Relaxed structures from a DFT study of Co on Nb's site in LiNbO3 (R3c)

They can include metastable forms and reference structures, such as a clean host or a free molecule. Learned potentials proposed many of the starting structures, and made any amorphous part.

A periodic cell (CoLi16Nb15O48, charge +4, net moment 2 μB), relaxed in DD-RSH-CAM with forces of up to 0.16 eV/Å left:
80
Lattice="-5.1376 -8.8986 0 -10.2753 0 0 -5.1376 -2.9662 -9.2559" pbc="T T T"
Li -12.665 -7.425 -9.254
Li -10.313 -2.969 -9.202
Nb -15.122 -5.981 -8.721
Nb -10.222 -5.897 -8.575
Nb -18.046 -10.361 -8.499
Nb -12.935 -10.319 -8.527
O -14.407 -4.488 -7.832
O -9.404 -10.642 -7.696
O -6.882 -2.822 -7.687
O -14.519 -10.574 -7.604
O -12.174 -8.916 -7.59
O -17.449 -8.821 -7.604
O -14.321 -7.242 -7.639
O -9.12 -7.122 -7.64
O -11.775 -6.263 -7.604
O -9.748 -4.386 -7.626
O -11.882 -2.747 -7.612
Li -10.226 -8.841 -7.216
O -6.474 -5.742 -7.198
Co -5.29 -3.328 -7.154
Li -12.637 -4.562 -7.116
Li -15.468 -8.855 -6.922
Li -7.904 -4.344 -6.893
Nb -12.828 -7.472 -6.189
Nb -7.728 -7.432 -6.151
Nb -10.367 -2.894 -6.219
O -6.076 -4.841 -6.14
Li -10.349 -5.903 -5.482
O -11.446 -4.204 -5.36
O -16.059 -10.326 -5.284
O -13.849 -8.74 -5.314
O -8.744 -8.711 -5.254
O -16.368 -7.673 -5.313
O -11.174 -7.743 -5.292
O -13.365 -5.918 -5.31
O -8.413 -5.921 -5.271
O -8.734 -3.282 -5.332
O -4.335 -2.749 -5.149
O -5.359 -2.176 -5.085
Li -15.39 -5.935 -4.751
Li -8.022 -1.617 -4.536
Li -7.574 -10.173 -4.386
Nb -15.389 -8.845 -3.905
Nb -10.149 -8.65 -3.76
Nb -12.724 -4.61 -3.794
Nb -7.947 -4.501 -3.823
O -7.131 -2.939 -3.162
O -6.734 -5.686 -3.064
O -4.191 -4.671 -3.131
O -12.286 -2.954 -3.079
O -11.822 -9.158 -3.045
O -6.701 -9.132 -2.956
O -14.79 -7.364 -2.995
O -9.25 -1.266 -3.017
O -4.082 -1.187 -3.004
O -9.549 -7.277 -2.814
O -11.841 -5.833 -2.827
O -9.441 -4.585 -2.836
Li -10.342 -2.811 -2.448
Li -7.596 -7.39 -2.258
Li -5.103 -3.006 -2.302
Li -12.906 -7.433 -2.206
Nb -7.596 -1.429 -1.702
Nb -5.161 -5.895 -1.638
Nb -2.565 -1.454 -1.543
Nb -10.315 -5.904 -1.407
O -13.398 -8.87 -0.788
O -6.193 -7.163 -0.771
O -8.638 -2.86 -0.767
O -8.327 -8.851 -0.682
Li -15.376 -8.818 -0.744
O -13.828 -6.187 -0.706
O -5.706 -4.371 -0.732
O -3.551 -2.787 -0.706
O -11.18 -1.725 -0.703
O -6.06 -1.73 -0.728
O -11.277 -7.226 -0.596
O -8.659 -6.079 -0.593
O -11 -4.411 -0.494
Li -2.696 -4.519 -0.069

A periodic cell (CoLi16Nb15O48, charge +3, net moment 1 μB), relaxed in DD-RSH-CAM with forces of up to 0.22 eV/Å left:
80
Lattice="-5.1376 -8.8986 0 -10.2753 0 0 -5.1376 -2.9662 -9.2559" pbc="T T T"
Li -12.691 -7.46 -9.244
Li -10.295 -2.953 -9.215
Nb -15.148 -5.929 -8.706
Nb -10.242 -5.894 -8.568
Nb -18.046 -10.369 -8.504
Nb -12.897 -10.367 -8.525
O -14.469 -4.43 -7.844
O -9.42 -10.671 -7.732
O -9.739 -4.366 -7.662
O -6.803 -2.782 -7.723
O -14.521 -10.59 -7.615
O -12.206 -8.879 -7.63
O -17.453 -8.827 -7.618
O -14.355 -7.219 -7.643
O -9.117 -7.12 -7.648
O -11.804 -6.24 -7.632
O -11.893 -2.753 -7.613
Li -10.272 -8.845 -7.159
O -6.458 -5.63 -7.183
Li -12.679 -4.562 -7.055
Li -7.856 -4.272 -6.972
Li -15.456 -8.855 -6.944
Co -5.169 -3.256 -6.891
Nb -12.844 -7.473 -6.211
Nb -10.35 -2.901 -6.233
Nb -7.749 -7.434 -6.15
O -6.026 -4.766 -6.127
O -16.054 -10.332 -5.304
O -13.867 -8.726 -5.328
O -8.74 -8.706 -5.266
O -11.189 -7.794 -5.328
O -16.373 -7.659 -5.339
O -13.365 -5.905 -5.338
O -8.403 -5.924 -5.257
O -11.424 -4.203 -5.346
O -8.71 -3.277 -5.349
O -3.903 -2.744 -5.225
O -5.098 -2.259 -5.181
Li -10.364 -5.937 -5.074
Li -15.353 -5.955 -4.731
Li -7.987 -1.58 -4.522
Li -7.647 -10.304 -4.426
Nb -15.428 -8.856 -3.896
Nb -10.175 -8.765 -3.796
Nb -12.767 -4.552 -3.821
Nb -7.933 -4.487 -3.833
O -7.132 -2.938 -3.156
O -11.861 -9.198 -3.079
O -6.743 -5.682 -3.07
O -4.216 -4.673 -3.128
O -6.743 -9.138 -2.992
O -14.81 -7.352 -3.032
O -12.256 -2.957 -3.026
O -9.264 -1.275 -3.04
O -4.087 -1.228 -2.964
O -9.641 -7.333 -2.889
O -11.865 -5.796 -2.893
O -9.45 -4.601 -2.881
Li -5.138 -2.979 -2.485
Li -10.347 -2.817 -2.423
Li -12.931 -7.424 -2.234
Li -7.645 -7.399 -2.246
Nb -7.624 -1.43 -1.685
Nb -5.177 -5.901 -1.642
Nb -2.571 -1.468 -1.544
Nb -10.329 -5.9 -1.43
O -13.415 -8.867 -0.788
O -6.216 -7.163 -0.776
O -8.656 -2.844 -0.763
O -8.332 -8.852 -0.694
O -13.841 -6.189 -0.717
O -5.71 -4.385 -0.724
O -3.538 -2.784 -0.681
O -11.181 -1.732 -0.708
O -6.077 -1.722 -0.729
O -11.304 -7.228 -0.629
O -8.692 -6.099 -0.64
O -11.004 -4.418 -0.499
Li -15.424 -8.829 -0.342
Li -2.706 -4.53 -0.082

A periodic cell (CoLi16Nb15O48, charge +2, net moment 4 μB), relaxed in DD-RSH-CAM with forces of up to 0.22 eV/Å left:
80
Lattice="-5.1376 -8.8986 0 -10.2753 0 0 -5.1376 -2.9662 -9.2559" pbc="T T T"
Nb -10.269 -5.934 -8.567
Nb -18.004 -10.393 -8.529
Nb -12.815 -10.396 -8.528
Nb -15.407 -5.898 -8.528
O -9.228 -7.187 -7.669
O -11.884 -6.221 -7.675
O -9.713 -4.408 -7.665
O -6.634 -2.844 -7.659
O -14.437 -10.658 -7.647
O -9.409 -10.652 -7.638
O -17.415 -8.871 -7.641
O -12.199 -8.929 -7.607
O -14.385 -7.181 -7.644
O -6.725 -6.112 -7.62
O -14.779 -4.334 -7.642
O -11.888 -2.772 -7.628
Li -10.203 -8.825 -7.001
Li -12.781 -4.554 -7.045
Li -7.812 -4.438 -7.03
Li -15.41 -8.899 -6.949
Co -5.136 -2.965 -6.577
Nb -12.847 -7.43 -6.221
Nb -7.688 -7.4 -6.225
Nb -10.291 -2.953 -6.223
O -5.939 -4.199 -5.461
O -10.917 -10.535 -5.445
O -16.023 -10.337 -5.36
O -13.861 -8.706 -5.354
O -11.363 -4.235 -5.352
O -13.928 -3.037 -5.401
O -8.745 -8.652 -5.343
O -11.208 -7.705 -5.334
O -16.358 -7.646 -5.349
O -13.411 -5.895 -5.343
O -8.266 -5.84 -5.346
O -8.681 -3.24 -5.337
Li -10.284 -5.925 -4.726
Li -7.712 -10.29 -4.619
Li -15.33 -5.974 -4.598
Li -7.78 -1.532 -4.585
Nb -15.413 -8.897 -3.909
Nb -10.235 -8.806 -3.872
Nb -12.793 -4.518 -3.87
Nb -7.809 -4.461 -3.866
O -11.872 -9.143 -3.062
O -6.766 -9.145 -3.05
O -6.71 -5.714 -3.058
O -4.202 -4.682 -3.088
O -12.249 -2.953 -3.052
O -7.088 -2.929 -3.093
O -4.134 -1.305 -3.105
O -14.811 -7.372 -3.044
O -9.637 -7.361 -2.951
O -11.831 -5.767 -2.961
O -9.365 -4.668 -2.956
O -9.258 -1.288 -3.045
Li -5.139 -2.968 -2.369
Li -12.881 -7.456 -2.306
Li -7.65 -7.431 -2.307
Li -10.292 -2.909 -2.302
Nb -5.148 -5.922 -1.612
Nb -7.698 -1.478 -1.614
Nb -2.572 -1.493 -1.615
Nb -10.28 -5.929 -1.491
O -8.299 -8.882 -0.708
O -13.44 -8.849 -0.742
O -6.178 -7.213 -0.744
O -13.829 -6.179 -0.691
O -5.754 -4.411 -0.735
O -3.588 -2.776 -0.737
O -8.72 -2.741 -0.701
O -11.227 -1.736 -0.737
O -6.089 -1.715 -0.726
O -11.293 -7.224 -0.638
O -8.662 -6.157 -0.627
O -10.894 -4.415 -0.637
Li -15.412 -8.894 -0.092
Li -7.691 -4.413 -0.003
Li -2.601 -4.449 -0.004
Li -5.12 -0.025 -0.002

A periodic cell (CoLi16Nb15O48, charge +2, net moment 8 μB), relaxed in DD-RSH-CAM with forces of up to 0.22 eV/Å left:
80
Lattice="-5.1376 -8.8986 0 -10.2753 0 0 -5.1376 -2.9662 -9.2559" pbc="T T T"
Nb -17.948 -10.374 -8.552
Nb -10.273 -5.929 -8.567
Nb -12.861 -10.358 -8.55
Nb -15.422 -5.96 -8.547
O -14.455 -10.638 -7.655
O -17.389 -8.863 -7.652
O -14.394 -7.207 -7.654
O -9.227 -7.185 -7.671
O -11.885 -6.219 -7.675
O -9.716 -4.4 -7.67
O -9.375 -10.594 -7.634
O -12.21 -8.906 -7.633
O -6.735 -6.127 -7.634
O -14.762 -4.388 -7.627
O -11.883 -2.77 -7.635
O -6.69 -2.824 -7.64
Li -10.203 -8.788 -7.023
Li -12.775 -4.562 -7.033
Li -7.831 -4.442 -7.026
Li -15.41 -8.899 -6.912
Co -5.137 -2.964 -6.675
Nb -12.85 -7.432 -6.22
Nb -7.69 -7.407 -6.22
Nb -10.291 -2.95 -6.223
O -16.021 -10.336 -5.356
O -13.87 -8.706 -5.358
O -8.749 -8.663 -5.354
O -8.265 -5.844 -5.354
O -11.365 -4.235 -5.358
O -10.947 -10.494 -5.335
O -16.362 -7.654 -5.347
O -11.208 -7.72 -5.347
O -13.406 -5.904 -5.346
O -6.001 -4.224 -5.333
O -8.688 -3.242 -5.343
O -13.887 -3.081 -5.334
Li -10.283 -5.932 -4.742
Li -7.731 -10.298 -4.588
Li -15.328 -5.95 -4.58
Li -7.767 -1.54 -4.582
Nb -15.411 -8.895 -3.915
Nb -10.251 -8.842 -3.873
Nb -12.803 -4.491 -3.876
Nb -7.766 -4.462 -3.874
O -4.201 -4.681 -3.084
O -7.083 -2.924 -3.085
O -4.122 -1.303 -3.081
O -6.76 -9.151 -3.044
O -11.879 -9.131 -3.034
O -14.814 -7.37 -3.043
O -9.645 -7.369 -2.972
O -11.827 -5.759 -2.976
O -6.712 -5.727 -3.029
O -9.35 -4.675 -2.974
O -12.233 -2.952 -3.027
O -9.248 -1.284 -3.046
Li -5.133 -2.967 -2.355
Li -12.892 -7.449 -2.31
Li -7.648 -7.446 -2.307
Li -10.278 -2.902 -2.306
Nb -10.276 -5.931 -1.552
Nb -5.145 -5.924 -1.606
Nb -7.698 -1.476 -1.604
Nb -2.573 -1.487 -1.601
O -13.452 -8.852 -0.728
O -8.306 -8.871 -0.715
O -11.286 -7.219 -0.664
O -6.163 -7.221 -0.73
O -13.812 -6.173 -0.705
O -8.663 -6.163 -0.656
O -10.888 -4.417 -0.662
O -5.747 -4.411 -0.732
O -8.72 -2.754 -0.714
O -3.586 -2.772 -0.731
O -11.22 -1.724 -0.722
O -6.089 -1.718 -0.724
Li -15.417 -8.893 -0.178
Li -2.614 -4.45 -0.007
Li -7.686 -4.4 -0.007
Li -5.11 -0.032 -0.003

A periodic cell (CoLi16Nb15O48, charge -1, net moment 1 μB), relaxed in DD-RSH-CAM with forces of up to 0.11 eV/Å left:
80
Lattice="-5.1376 -8.8986 0 -10.2753 0 0 -5.1376 -2.9662 -9.2559" pbc="T T T"
Li -17.955 -7.413 -9.244
Li -5.118 -2.948 -9.172
Nb -17.989 -10.355 -8.565
Nb -10.258 -5.921 -8.556
Nb -12.848 -10.41 -8.532
Nb -15.394 -5.929 -8.525
O -9.326 -10.545 -7.761
O -14.502 -10.621 -7.665
O -17.36 -8.84 -7.668
O -14.387 -7.254 -7.659
O -9.246 -7.22 -7.689
O -11.885 -6.219 -7.679
O -14.713 -4.469 -7.711
O -11.86 -2.775 -7.672
O -6.775 -2.828 -7.745
O -12.209 -8.91 -7.623
O -6.749 -6.16 -7.64
O -9.694 -4.42 -7.649
Li -15.435 -8.893 -6.974
Li -10.198 -8.913 -7.039
Li -12.838 -4.516 -7.044
Li -7.625 -4.439 -6.887
Co -5.175 -2.997 -6.442
Nb -12.85 -7.435 -6.237
Nb -7.72 -7.415 -6.231
Nb -10.309 -2.932 -6.247
O -16.05 -10.324 -5.358
O -8.751 -8.723 -5.381
O -13.435 -5.907 -5.37
O -11.392 -4.214 -5.378
O -11.053 -10.336 -5.272
O -13.878 -8.712 -5.349
O -11.232 -7.72 -5.336
O -16.379 -7.643 -5.329
O -8.377 -5.935 -5.347
O -6.274 -4.33 -5.289
O -8.74 -3.203 -5.319
O -13.759 -3.094 -5.243
Li -5.137 -5.842 -4.687
Li -7.735 -10.3 -4.61
Li -10.193 -5.859 -4.55
Li -7.8 -1.516 -4.594
Nb -7.584 -4.442 -3.985
Nb -15.41 -8.878 -3.921
Nb -10.272 -8.859 -3.878
Nb -12.795 -4.478 -3.877
O -9.353 -4.736 -3.056
O -4.194 -4.669 -3.085
O -9.259 -1.281 -3.053
O -4.138 -1.329 -3.09
O -6.769 -9.155 -3.048
O -11.875 -9.097 -2.975
O -14.799 -7.384 -3.03
O -9.608 -7.392 -3.009
O -11.823 -5.791 -3.044
O -6.696 -5.757 -2.987
O -12.196 -2.975 -2.971
O -7.104 -2.907 -3.027
Li -7.692 -7.402 -2.285
Li -10.21 -3.025 -2.346
Li -5.128 -2.966 -2.324
Li -12.796 -7.413 -2.243
Nb -10.216 -5.874 -1.612
Nb -5.148 -5.936 -1.611
Nb -7.711 -1.481 -1.602
Nb -2.545 -1.48 -1.598
O -8.339 -8.853 -0.768
O -11.271 -7.195 -0.754
O -13.776 -6.142 -0.764
O -13.454 -8.857 -0.738
O -6.141 -7.215 -0.717
O -8.63 -6.14 -0.701
O -10.884 -4.395 -0.724
O -5.738 -4.407 -0.738
O -8.725 -2.78 -0.745
O -3.59 -2.76 -0.729
O -11.238 -1.694 -0.692
O -6.095 -1.719 -0.706
Li -10.312 -8.849 -0.034
Li -7.683 -4.456 -0.007

A periodic cell (CoLi16Nb15O48, charge -1, net moment 5 μB), relaxed in DD-RSH-CAM with forces of up to 0.17 eV/Å left:
80
Lattice="-5.1376 -8.8986 0 -10.2753 0 0 -5.1376 -2.9662 -9.2559" pbc="T T T"
Li -17.958 -7.414 -9.249
Li -5.113 -2.945 -9.164
Nb -17.99 -10.355 -8.568
Nb -10.257 -5.921 -8.555
Nb -12.838 -10.414 -8.526
Nb -15.397 -5.921 -8.523
O -14.495 -10.621 -7.668
O -9.322 -10.552 -7.747
O -17.357 -8.844 -7.673
O -14.392 -7.251 -7.662
O -9.251 -7.226 -7.689
O -11.888 -6.207 -7.676
O -14.732 -4.459 -7.686
O -11.859 -2.776 -7.677
O -6.746 -2.814 -7.711
O -12.206 -8.905 -7.625
O -6.752 -6.159 -7.646
O -9.686 -4.425 -7.648
Li -15.431 -8.894 -6.977
Li -10.198 -8.91 -7.044
Li -12.837 -4.514 -7.049
Li -7.617 -4.432 -6.89
Co -5.145 -2.973 -6.384
Nb -12.853 -7.431 -6.238
Nb -7.718 -7.413 -6.235
Nb -10.306 -2.934 -6.249
O -16.052 -10.326 -5.363
O -13.874 -8.714 -5.352
O -8.749 -8.721 -5.381
O -13.441 -5.905 -5.369
O -11.392 -4.214 -5.381
O -11.018 -10.416 -5.25
O -11.233 -7.715 -5.341
O -16.38 -7.645 -5.332
O -8.376 -5.936 -5.35
O -6.276 -4.334 -5.294
O -8.738 -3.201 -5.322
O -13.834 -3.083 -5.237
Li -5.138 -5.842 -4.686
Li -7.743 -10.311 -4.626
Li -10.192 -5.853 -4.553
Li -7.785 -1.52 -4.601
Nb -7.58 -4.443 -3.988
Nb -15.41 -8.881 -3.924
Nb -10.274 -8.858 -3.887
Nb -12.806 -4.473 -3.885
O -6.77 -9.159 -3.053
O -11.824 -5.78 -3.053
O -9.353 -4.735 -3.053
O -4.195 -4.675 -3.078
O -9.256 -1.281 -3.057
O -4.138 -1.322 -3.091
O -11.875 -9.101 -2.985
O -14.805 -7.388 -3.032
O -9.613 -7.391 -3.018
O -6.699 -5.763 -2.989
O -12.204 -2.972 -2.98
O -7.103 -2.909 -3.027
Li -7.697 -7.404 -2.285
Li -10.214 -3.023 -2.349
Li -5.126 -2.965 -2.325
Li -12.788 -7.408 -2.25
Nb -10.217 -5.87 -1.614
Nb -5.15 -5.938 -1.61
Nb -7.709 -1.482 -1.605
Nb -2.547 -1.478 -1.599
O -8.333 -8.852 -0.76
O -11.271 -7.194 -0.76
O -13.777 -6.143 -0.762
O -13.453 -8.86 -0.74
O -6.141 -7.219 -0.713
O -8.63 -6.145 -0.699
O -10.885 -4.392 -0.725
O -5.739 -4.411 -0.735
O -8.726 -2.778 -0.74
O -3.592 -2.759 -0.732
O -11.239 -1.693 -0.693
O -6.097 -1.718 -0.703
Li -10.31 -8.844 -0.038
Li -7.685 -4.454 -0.006

A periodic cell (CoLi16Nb15O48, charge -2), relaxed in DD-RSH-CAM with forces of up to 0.14 eV/Å left:
80
Lattice="-5.1376 -8.8986 0 -10.2753 0 0 -5.1376 -2.9662 -9.2559" pbc="T T T"
Li -5.14 -2.959 -9.164
Nb -18 -10.389 -8.537
Nb -12.825 -10.39 -8.539
Nb -15.406 -5.907 -8.537
Nb -10.273 -5.931 -8.517
O -14.465 -10.617 -7.668
O -17.368 -8.865 -7.665
O -12.242 -8.844 -7.683
O -14.406 -7.221 -7.664
O -6.77 -6.186 -7.691
O -11.813 -2.772 -7.683
O -9.287 -10.679 -7.593
O -9.291 -7.235 -7.644
O -11.898 -6.14 -7.649
O -14.882 -4.417 -7.584
O -9.641 -4.428 -7.645
O -6.66 -2.702 -7.591
Li -15.412 -8.902 -6.99
Li -10.299 -9.031 -6.909
Li -12.931 -4.373 -6.909
Li -7.571 -4.417 -6.918
Co -5.137 -2.963 -6.371
Nb -12.852 -7.416 -6.23
Nb -7.702 -7.419 -6.231
Nb -10.273 -2.958 -6.229
O -16.044 -10.34 -5.356
O -13.852 -8.726 -5.356
O -11.237 -7.653 -5.359
O -8.305 -5.9 -5.369
O -11.289 -4.246 -5.367
O -10.801 -10.343 -5.321
O -8.674 -8.705 -5.332
O -16.349 -7.631 -5.348
O -13.479 -5.933 -5.335
O -6.192 -4.18 -5.318
O -13.837 -3.269 -5.315
O -8.68 -3.157 -5.321
Li -5.142 -5.846 -4.712
Li -7.631 -1.516 -4.719
Li -2.637 -1.526 -4.711
Li -10.272 -5.931 -4.58
Nb -10.317 -9.02 -3.992
Nb -7.577 -4.421 -3.995
Nb -12.927 -4.347 -3.996
Nb -15.412 -8.896 -3.906
O -9.704 -7.413 -3.07
O -11.842 -5.687 -3.065
O -9.284 -4.71 -3.073
O -11.931 -9.151 -3.035
O -6.755 -9.105 -3.02
O -14.778 -7.402 -3.015
O -6.666 -5.756 -3.033
O -4.196 -4.691 -2.993
O -12.232 -2.895 -3.035
O -7.096 -2.927 -2.985
O -9.297 -1.299 -3.015
O -4.125 -1.295 -2.989
Li -12.786 -7.359 -2.361
Li -7.781 -7.395 -2.363
Li -10.251 -3.043 -2.366
Li -5.135 -2.969 -2.343
Nb -10.28 -5.928 -1.706
Nb -5.15 -5.928 -1.602
Nb -7.702 -1.47 -1.602
Nb -2.566 -1.491 -1.6
O -11.318 -7.2 -0.755
O -10.852 -4.402 -0.751
O -13.472 -8.867 -0.698
O -8.309 -8.882 -0.689
O -6.141 -7.232 -0.704
O -13.819 -6.164 -0.681
O -8.666 -6.202 -0.744
O -5.761 -4.417 -0.713
O -8.712 -2.753 -0.689
O -3.574 -2.779 -0.713
O -11.226 -1.698 -0.693
O -6.091 -1.702 -0.704
Li -10.289 -8.836 -0.044
Li -12.785 -4.464 -0.042
Li -7.749 -4.485 -0.046

A periodic cell (CoLi16Nb15O48, charge -2, net moment 4 μB), relaxed in DD-RSH-CAM with forces of up to 0.14 eV/Å left:
80
Lattice="-5.1376 -8.8986 0 -10.2753 0 0 -5.1376 -2.9662 -9.2559" pbc="T T T"
Li -5.124 -2.971 -9.138
Nb -17.987 -10.366 -8.548
Nb -12.814 -10.401 -8.522
Nb -15.402 -5.931 -8.548
Nb -10.272 -5.931 -8.528
O -14.457 -10.621 -7.667
O -9.288 -10.593 -7.662
O -12.234 -8.858 -7.67
O -17.349 -8.847 -7.676
O -14.4 -7.245 -7.675
O -9.278 -7.23 -7.659
O -11.899 -6.156 -7.664
O -6.763 -6.179 -7.684
O -14.812 -4.45 -7.671
O -9.653 -4.423 -7.654
O -11.816 -2.761 -7.683
O -6.661 -2.736 -7.62
Li -15.409 -8.9 -6.967
Li -10.3 -9.016 -6.88
Li -12.925 -4.362 -6.912
Li -7.569 -4.428 -6.884
Co -5.094 -2.962 -6.273
Nb -12.847 -7.402 -6.228
Nb -7.716 -7.415 -6.229
Nb -10.279 -2.969 -6.23
O -16.038 -10.339 -5.361
O -13.855 -8.713 -5.357
O -11.243 -7.615 -5.352
O -13.494 -5.912 -5.353
O -8.332 -5.915 -5.365
O -11.298 -4.248 -5.374
O -10.876 -10.26 -5.3
O -8.689 -8.715 -5.347
O -16.358 -7.636 -5.347
O -6.24 -4.273 -5.304
O -13.802 -3.239 -5.345
O -8.681 -3.167 -5.328
Li -12.786 -10.396 -4.7
Li -5.166 -5.867 -4.706
Li -2.623 -1.519 -4.707
Li -10.27 -5.928 -4.557
Nb -10.327 -8.999 -3.968
Nb -12.905 -4.392 -3.958
Nb -7.595 -4.431 -3.969
Nb -15.414 -8.896 -3.916
O -9.697 -7.383 -3.068
O -11.859 -5.7 -3.078
O -9.318 -4.713 -3.074
O -11.93 -9.127 -3.008
O -6.758 -9.12 -3.03
O -14.792 -7.393 -3.027
O -6.69 -5.762 -3.004
O -4.213 -4.677 -3.022
O -12.239 -2.912 -3.04
O -7.087 -2.923 -3.003
O -9.287 -1.293 -3.028
O -4.132 -1.296 -3.004
Li -7.782 -7.403 -2.351
Li -10.248 -3.048 -2.358
Li -12.793 -7.362 -2.34
Li -5.138 -2.962 -2.314
Nb -10.244 -5.938 -1.685
Nb -5.152 -5.942 -1.6
Nb -7.712 -1.469 -1.598
Nb -2.562 -1.482 -1.601
O -11.301 -7.202 -0.767
O -10.86 -4.412 -0.769
O -13.472 -8.874 -0.701
O -8.31 -8.874 -0.704
O -6.126 -7.238 -0.695
O -13.794 -6.154 -0.729
O -8.649 -6.196 -0.739
O -5.752 -4.421 -0.716
O -8.713 -2.777 -0.726
O -3.58 -2.775 -0.722
O -11.231 -1.706 -0.71
O -6.093 -1.712 -0.709
Li -10.29 -8.843 -0.028
Li -12.784 -4.454 -0.028
Li -7.736 -4.485 -0.025

A periodic cell (CoLi16Nb15O48, charge -3, net moment 3 μB), relaxed in DD-RSH-CAM with forces of up to 0.16 eV/Å left:
80
Lattice="-5.1376 -8.8986 0 -10.2753 0 0 -5.1376 -2.9662 -9.2559" pbc="T T T"
Li -5.136 -2.963 -9.113
Nb -17.979 -10.366 -8.55
Nb -12.858 -10.383 -8.549
Nb -15.401 -5.942 -8.55
Nb -10.274 -5.931 -8.515
O -14.497 -10.597 -7.672
O -9.294 -10.55 -7.719
O -17.337 -8.845 -7.669
O -12.242 -8.847 -7.67
O -14.408 -7.257 -7.665
O -6.77 -6.181 -7.673
O -14.77 -4.471 -7.719
O -11.816 -2.77 -7.668
O -6.765 -2.77 -7.718
O -9.291 -7.237 -7.644
O -11.899 -6.141 -7.649
O -9.639 -4.427 -7.646
Li -15.413 -8.902 -6.98
Li -10.318 -9.035 -6.916
Li -7.563 -4.427 -6.916
Li -12.931 -4.341 -6.914
Co -5.137 -2.966 -6.282
Nb -12.847 -7.406 -6.224
Nb -7.715 -7.42 -6.225
Nb -10.269 -2.969 -6.224
O -16.036 -10.345 -5.34
O -10.912 -10.201 -5.292
O -13.852 -8.717 -5.34
O -8.672 -8.726 -5.336
O -16.358 -7.637 -5.332
O -11.243 -7.59 -5.339
O -13.499 -5.926 -5.336
O -8.358 -5.937 -5.348
O -6.262 -4.351 -5.292
O -11.231 -4.273 -5.349
O -13.651 -3.246 -5.294
O -8.661 -3.146 -5.33
Li -12.794 -10.389 -4.703
Li -5.154 -5.882 -4.696
Li -12.875 -1.522 -4.699
Li -10.272 -5.932 -4.567
Nb -10.332 -9.009 -3.974
Nb -7.583 -4.437 -3.974
Nb -12.913 -4.345 -3.974
Nb -15.412 -8.897 -3.91
O -9.674 -7.381 -3.076
O -11.829 -5.725 -3.074
O -9.321 -4.694 -3.078
O -11.926 -9.117 -2.98
O -6.758 -9.11 -3.023
O -14.782 -7.396 -3.02
O -6.696 -5.768 -2.979
O -4.212 -4.673 -3.009
O -12.209 -2.914 -2.983
O -7.075 -2.92 -3.001
O -9.29 -1.298 -3.017
O -4.133 -1.313 -3.002
Li -12.784 -7.353 -2.35
Li -7.787 -7.396 -2.356
Li -10.252 -3.051 -2.357
Li -5.137 -2.967 -2.322
Nb -10.277 -5.931 -1.73
Nb -5.146 -5.932 -1.595
Nb -7.708 -1.477 -1.596
Nb -2.567 -1.485 -1.595
O -11.304 -7.214 -0.771
O -8.656 -6.182 -0.765
O -10.869 -4.404 -0.77
O -13.467 -8.88 -0.698
O -8.35 -8.861 -0.738
O -6.129 -7.225 -0.704
O -13.778 -6.138 -0.734
O -5.755 -4.415 -0.704
O -8.705 -2.798 -0.735
O -3.579 -2.777 -0.704
O -11.238 -1.697 -0.697
O -6.09 -1.709 -0.697
Li -10.303 -8.837 -0.046
Li -12.778 -4.454 -0.045
Li -7.74 -4.499 -0.045

A periodic cell (CoLi16Nb15O48, charge -4, net moment 2 μB), relaxed in DD-RSH-CAM with forces of up to 0.16 eV/Å left:
80
Lattice="-5.1376 -8.8986 0 -10.2753 0 0 -5.1376 -2.9662 -9.2559" pbc="T T T"
Li -5.143 -2.954 -9.104
Nb -12.841 -10.422 -8.593
Nb -10.256 -5.974 -8.579
Nb -15.404 -5.939 -8.553
Nb -17.978 -10.358 -8.55
O -14.499 -10.589 -7.653
O -9.294 -10.544 -7.717
O -17.327 -8.847 -7.663
O -14.422 -7.252 -7.663
O -6.77 -6.176 -7.672
O -14.763 -4.47 -7.722
O -11.83 -2.768 -7.667
O -6.756 -2.788 -7.71
O -12.281 -8.861 -7.625
O -9.275 -7.249 -7.645
O -11.904 -6.136 -7.633
O -9.678 -4.434 -7.609
Li -15.396 -8.91 -6.979
Li -10.342 -9.046 -6.926
Li -7.577 -4.434 -6.922
Li -12.926 -4.347 -6.923
Nb -12.801 -7.393 -6.278
Nb -10.231 -2.986 -6.272
Co -5.146 -2.968 -6.28
Nb -7.725 -7.421 -6.225
O -16.033 -10.345 -5.331
O -10.92 -10.198 -5.291
O -13.861 -8.661 -5.295
O -8.669 -8.733 -5.332
O -16.369 -7.63 -5.333
O -11.225 -7.589 -5.339
O -13.496 -5.911 -5.327
O -8.364 -5.938 -5.347
O -6.258 -4.366 -5.289
O -11.234 -4.228 -5.304
O -13.669 -3.232 -5.295
O -8.641 -3.146 -5.33
Li -12.803 -10.369 -4.725
Li -15.423 -5.903 -4.704
Li -12.856 -1.532 -4.704
Li -10.278 -5.915 -4.57
Nb -10.336 -9.003 -3.973
Nb -15.391 -8.936 -3.968
Nb -12.913 -4.381 -4.028
Nb -7.583 -4.432 -3.97
O -9.668 -7.38 -3.074
O -11.825 -5.739 -3.066
O -9.323 -4.689 -3.079
O -11.93 -9.109 -2.98
O -6.764 -9.111 -3.01
O -14.829 -7.412 -2.971
O -6.711 -5.763 -2.974
O -4.216 -4.665 -2.988
O -12.25 -2.931 -2.952
O -7.063 -2.921 -2.998
O -9.278 -1.314 -3.02
O -4.149 -1.305 -3
Li -12.802 -7.36 -2.359
Li -10.275 -3.06 -2.373
Li -7.778 -7.404 -2.346
Li -5.118 -2.971 -2.311
Nb -10.283 -5.934 -1.729
Nb -2.521 -1.473 -1.653
Nb -5.104 -5.942 -1.648
Nb -7.717 -1.478 -1.597
O -11.295 -7.223 -0.765
O -8.668 -6.167 -0.765
O -10.877 -4.403 -0.769
O -13.473 -8.882 -0.696
O -8.352 -8.848 -0.727
O -13.757 -6.141 -0.732
O -5.753 -4.405 -0.683
O -8.699 -2.807 -0.732
O -3.589 -2.721 -0.665
O -11.219 -1.698 -0.699
O -6.101 -1.697 -0.699
O -6.143 -7.171 -0.646
Li -7.719 -4.514 -0.051
Li -12.786 -4.433 -0.064
Li -10.287 -8.855 -0.047
